Simulation summary

Formula & Symmetry & System & Method & Remark & Result & experiment \\
\hline
CaAg2Ga3 & P6/mmm, #191 & - & AM05 & - & density of states within about 0.2 eV of the Fermi energy 0.285 states/eV per atom & - \\
LuFeGe2 & Cmcm, #63 & -1.5% biaxial strain in the (001) plane & DFT-HSE06 & - & calculated bandgap energy 0.00 eV & - \\
C13H10N4O5 & C2 & -3% biaxial strain in the (010) plane & r2SCAN+D3(BJ) & - & atomic volume 9.2 Å³ per atom & unstrained C13H10N4O5 (C2): volume = 9.89 Å³/atom (120 K, diffraction) \\
Fe7Pd9 & I4/mmm, #139 & - & DFT-HSE06 & not the ground state & ΔH_f -0.40 eV atom⁻¹ & - \\